First-principles data

## Sn3SeTe2 in P-3m1, P3m1 order with 17% unlike pairs
SOGGA results
mean atomic volume: 28.8 Å3/atom

## LaCoSi₂ in Cmcm
DFT (r2SCAN) results
mean atomic volume: 17.9 Å3/atom

## In₂AlGaTe₄ in Cm
PET-OMAD-S (machine-learned potential) results
mean atomic volume: 29.2 Å3/atom

## Sc7Ni2Te2 in Imm2, +1.5% uniaxial strain along [100]
DFT (r2SCAN) results
mean atomic volume: 21.7 Å3/atom

## InGaP₂ in P3m1, +1.5% (0001) biaxial strain
GFN1-xTB (tight binding) results
mean atomic volume: 24.7 Å3/atom

## CeNF in R3̄m
SevenNet-0 (machine-learned potential) results
mean atomic volume: 14.7 Å3/atom

## Se in Pm-3m
hybrid DFT (HSE06) results
mean atomic volume: 21.8 Å3/atom
experiment: Se (P21/c): volume 28.47 Å³/atom (173 K, diffraction)

## Ni₂In₃ in P3̄m1, under uniaxial strain of +0.75% in the [112̄0] direction
DFT (PBEsol) results
mean atomic volume: 17.4 Å3/atom
experiment: unstrained Ni2In3 (P-3m1): volume 17.65 Å³/atom (diffraction)

## ReCl₆ in P3̄1m
rev-vdW-DF2 results
mean atomic volume: 23.7 Å3/atom

## BaGe₂ in I4/mmm
DFT (PBEsol) results
mean atomic volume: 25.1 Å3/atom
experiment: BaGe2 (I41/amd): volume 27.93 Å³/atom (diffraction)

## MgMo₅S₈ in F4̄3m
hybrid DFT (HSE06) results
mean atomic volume: 18.2 Å3/atom

## SnCd₃STe₃ in P3m1, +1.6% (112̄0) biaxial strain
SevenNet-0 (machine-learned potential) results
mean atomic volume: 35.7 Å3/atom

## C₆H₆N₄O₂ in P1̄, +3% (001) biaxial strain
HSE06+D3 results
mean atomic volume: 9.5 Å3/atom
experiment: unstrained C6H6N4O2 (P-1): volume 9.31 Å³/atom (153 K, diffraction)

## BeAs2 in C2/c, at 8 GPa
PET-OMAD-S (machine-learned potential) results
mean atomic volume: 17.1 Å3/atom

## C₁₈H₄Cl₄As₄S₄ in P1̄, under 0.5 GPa pressure
SCAN+rVV10 results
mean atomic volume: 15.1 Å3/atom

## Ta3Cr2Rh in P4/mmm
DFT (PBEsol) results
mean atomic volume: 14.8 Å3/atom

## AuSi₄Sb₂ in C2/m, +1% (001) biaxial strain
DFT (LDA) results
mean atomic volume: 21.0 Å3/atom

## TiRuNi2Si5 in P3m1
DFT (PBEsol) results
mean atomic volume: 14.0 Å3/atom

## Ta₄MoRuC₂N₄ in Cm, +1.5% (001) biaxial strain
MACE-MPA-0 (machine-learned potential) results
remark: doubtful: it relaxed to a cell whose proportions differ from the given one's by over 8%
mean atomic volume: 11.4 Å3/atom

## FePd₃Ag in Cmcm
PET-OMat-S (machine-learned potential) results
mean atomic volume: 15.2 Å3/atom

## BeCd₅Te₆ in P3m1, -1.2% (112̄0) biaxial strain
DFT (r2SCAN) results
mean atomic volume: 32.8 Å3/atom

## LaAgOSe in P4/nmm
SevenNet-l3i5 (machine-learned potential) results
mean atomic volume: 20.4 Å3/atom

## Cr₃Mo₃Si₂ in R3̄, under 5 GPa pressure
DFT (r2SCAN) results
mean atomic volume: 12.8 Å3/atom

## Sc₄SSe₅ in C2/m, under uniaxial strain of +2.4% in the [100] direction
DFT (PBEsol) results
mean atomic volume: 22.9 Å3/atom

## La₂Cu₂AlInGa₄ in Pmm2, +0.75% (100) biaxial strain
MACE-MPA-0 (machine-learned potential) results
mean atomic volume: 20.5 Å3/atom

## Sr2V2O7 in C2/m
DFT (r2SCAN) results
mean atomic volume: 16.5 Å3/atom
experiment: Sr2V2O7 (P41): volume 14.50 Å³/atom (diffraction)

## Mg₂GdAg in I4/mmm
HSE12s results
mean atomic volume: 22.7 Å3/atom

## Fe₁₃Ga₃ in Amm2, under 10 GPa pressure
PET-OMat-S (machine-learned potential) results
mean atomic volume: 10.6 Å3/atom

## RuPt in P4/mmm
DFT (r2SCAN) results
mean atomic volume: 14.4 Å3/atom

## W₄Se₅Te₃ in P3m1
PET-OMat-S+D3(BJ) (machine-learned potential) results
mean atomic volume: 21.6 Å3/atom

## Nb4GaC2P in P-6m2, at 1.5 GPa
MACE-MPA-0 (machine-learned potential) results
mean atomic volume: 14.2 Å3/atom

## InAsS in C2/m
HSE06+D3(BJ) results
mean atomic volume: 24.8 Å3/atom